Computed values

Formula; Symmetry; System; experiment; Theory; Remark; Result
BaCaMgBi2; Cmc21; temperature: 300; -; Boltzmann equation in the hybrid HSE06; -; "mean lattice thermal conductivity at 300 K by the Boltzmann equation in HSE06 1.60 W/(m K); lattice thermal conductivity in its worst direction at 300 K by the Boltzmann equation in HSE06 1.15 W/(m K); ratio of the best direction's lattice thermal conductivity to the worst's at 300 K by the Boltzmann equation in HSE06 1.86; mean width of the phonons, as a share of their frequency, at 300 K by the Boltzmann equation in HSE06 1.74 %; share of the lattice thermal conductivity that is tunnelling between modes at 300 K by the Boltzmann equation in HSE06 5.22 %"
SrSnGeO5; #15; temperature: 300; -; Boltzmann equation in the hybrid HSE06; -; "mean lattice thermal conductivity at 300 K by the Boltzmann equation in HSE06 4.16 W/(m K); lattice thermal conductivity in HSE06 at 300 K in the worst direction 3.24 W/(m K); ratio of the best direction's lattice thermal conductivity to the worst's at 300 K by the Boltzmann equation in HSE06 1.70; mean width of the phonons, as a share of their frequency, at 300 K by the Boltzmann equation in HSE06 2.23 %; share of the lattice thermal conductivity that is tunnelling between modes at 300 K by the Boltzmann equation in HSE06 10.19 %"
beta-gallium monosulfide; #194; temperature: 300; thermal conductivity = 10 W/(m K) (single crystal, in the basal plane, 295 K, steady-state heat flow); Boltzmann equation in the hybrid HSE06+D3; -; "mean lattice thermal conductivity at 300 K by the Boltzmann equation in HSE06 27.17 W/(m K); lattice thermal conductivity in its worst direction at 300 K by the Boltzmann equation in HSE06 3.64 W/(m K); ratio of the best direction's lattice thermal conductivity to the worst's at 300 K by the Boltzmann equation in HSE06 10.71; mean width of the phonons, as a share of their frequency, at 300 K by the Boltzmann equation in HSE06 0.48 %; share of the lattice thermal conductivity that is tunnelling between modes at 300 K by the Boltzmann equation in HSE06 0.16 %"
chalcopyrite silver indium ditelluride; -; temperature: 300; thermal conductivity = 0.015 W/(cm K), or 1.5 W/(m K) (chalcopyrite); Boltzmann equation in the hybrid HSE06; -; "mean lattice thermal conductivity at 300 K by the Boltzmann equation in HSE06 2.36 W/(m K); lattice thermal conductivity in its worst direction at 300 K by the Boltzmann equation in HSE06 2.35 W/(m K); ratio of the best direction's lattice thermal conductivity to the worst's at 300 K by the Boltzmann equation in HSE06 1.01; mean width of the phonons, as a share of their frequency, at 300 K by the Boltzmann equation in HSE06 4.15 %"
Cu2GeTe2Se; #9; temperature: 300; -; Boltzmann equation in the hybrid HSE06; k-mesh untested; "mean lattice thermal conductivity at 300 K by the Boltzmann equation in HSE06 3.43 W/(m K); lattice thermal conductivity in its worst direction at 300 K by the Boltzmann equation in HSE06 3.32 W/(m K); ratio of the best direction's lattice thermal conductivity to the worst's at 300 K by the Boltzmann equation in HSE06 1.06"
ScGaO3; C2/m; temperature: 300; -; Boltzmann equation in the hybrid HSE06; -; "mean lattice thermal conductivity at 300 K by the Boltzmann equation in HSE06 22.45 W/(m K); lattice thermal conductivity in HSE06 at 300 K in the worst direction 15.5 W/(m K); ratio of the best direction's lattice thermal conductivity to the worst's at 300 K by the Boltzmann equation in HSE06 2.13; mean width of the phonons, as a share of their frequency, at 300 K by the Boltzmann equation in HSE06 1.01 %; share of the lattice thermal conductivity that is tunnelling between modes at 300 K by the Boltzmann equation in HSE06 1.38 %"
chalcopyrite cadmium germanium diarsenide; -; temperature: 300; thermal conductivity = 4 W/(m K) (chalcopyrite); Boltzmann equation in the hybrid HSE06; k-mesh untested; "mean lattice thermal conductivity at 300 K by the Boltzmann equation in HSE06 7.92 W/(m K); lattice thermal conductivity in its worst direction at 300 K by the Boltzmann equation in HSE06 7.88 W/(m K); ratio of the best direction's lattice thermal conductivity to the worst's at 300 K by the Boltzmann equation in HSE06 1.02"
BaSrNiWO6; #216; temperature: 300; -; Boltzmann equation in the hybrid HSE06; without scattering by spins; "mean lattice thermal conductivity at 300 K by the Boltzmann equation in HSE06 2.29 W/(m K); lattice thermal conductivity in its worst direction at 300 K by the Boltzmann equation in HSE06 2.29 W/(m K); ratio of the best direction's lattice thermal conductivity to the worst's at 300 K by the Boltzmann equation in HSE06 1.00"